Calculated properties

In the lab, CuInO2 (R-3m) shows a volume of 13.60 Å³/atom (diffraction).
Task: estimate the MACE-MPA-0 (machine-learned potential) result for CuInO2 (P4mm).
Answer: mean atomic volume 13.4 Å³ per atom

Q: What does LDA give for tetragonal CuInGeS₄ (I4̄)?
A: The effective mass of electrons is 0.19 mₑ.